Crystal; Space group; Case; Method; Remark; Result; experimental value
GeN2PTi4; P-6m2, hexagonal; in the V4GePN2 lattice; hybrid DFT (HSE06); -; DOS within ~0.2 eV of EF 0.333 states/eV per atom; -
cubic GaN; -; -1.2% equibiaxial strain in (110); DFT (LDA); -; cell volume per atom 11 Å³/atom; unstrained GaN (P63mc): volume = 11.52 Å³/atom (diffraction)
Zr2O (zirconium oxide); Pnnm, orthorhombic; -; hybrid DFT (HSE06); -; calculated band gap 0.0 eV; -
ordered Ba0.375Sr0.625Si2; Pm, monoclinic; -; DFT (r2SCAN); -; me* 0.37 m_0; -
BrI5MnRb2; I4mm, tetragonal; -; PBEsol+SOC; -; magnetic moment per atom 0.4 μB per atom; -
TaPd2Pt intermetallic; P4/mmm, tetragonal; -; MACE-MPA-0 (machine-learned potential); -; "single-crystal elastic constant C44 69.90 GPa; Poisson's ratio (Voigt–Reuss–Hill average) 0.336; polycrystalline longitudinal elastic wave velocity vl 4.457 km/s; polycrystalline transverse sound velocity 2.216 km/s; elastic-constant Debye temperature TD 295.3 K"; -
TiAgZnCd; P4mm; -; DFT (r2SCAN); -; cell volume per atom 17 Å³/atom; -
Ag3Al2GaLi3Sc3; Imm2, orthorhombic; -1% equibiaxial strain in (001); PET-MAD-S 1.6 (machine-learned potential); -; cell volume per atom 17 Å³/atom; -
BaCo2Sb2; I4/mmm; -; DFT (PBEsol); -; "single-crystal elastic constant C13 51.75 GPa; single-crystal elastic constant C33 64.48 GPa; single-crystal elastic constant C44 36.08 GPa; maximum local spin moment 0.855 μB; Poisson's ratio (Voigt–Reuss–Hill average) 0.290; polycrystalline longitudinal elastic wave velocity vl 3.772 km/s"; -
CaSn2Sb; P4/mmm; -1.5% biaxial strain in the (001) plane; PET-OMat-S (machine-learned potential); -; lowest zone-center optical phonon frequency (negative if imaginary) 42.25 cm⁻¹; -
BaPt3B2; P6/mmm; -; TM; doubtful: it includes the strain energy of another functional's geometry; ΔHf -0.4 eV atom⁻¹; -
Fe2Co3Ge (iron cobalt germanide); P-3m1, trigonal; -1% uniaxial deformation along [0001]; MACE-MPA-0 (machine-learned potential); without LO-TO splitting; ω_max(Γ) 264 cm⁻¹; -
PtAu4 intermetallic; I4/m, tetragonal; -1.5% equibiaxial strain in (100); EAM (force field); without LO-TO splitting; ω_max(Γ) 140 cm⁻¹; -
ordered Ta0.5Nb0.5W5; P-1, triclinic; -; HISS; -; DOS within ~0.4 eV of EF 0.252 states/eV per atom; -
K3O9PTa2; P-3m1, trigonal; -; hybrid DFT (HSE06); -; calculated band gap 3.9 eV; -
AlGa3NSb3; Pmm2, orthorhombic; -; PET-OMat-S (machine-learned potential); -; "VRH shear modulus G 32.28 GPa; modulus of elasticity (Hill average) 81.25 GPa; Poisson's ratio (Voigt–Reuss–Hill average) 0.258; polycrystalline longitudinal elastic wave velocity vl 4.295 km/s; polycrystalline transverse sound velocity 2.451 km/s; elastic-constant Debye temperature TD 282.1 K"; -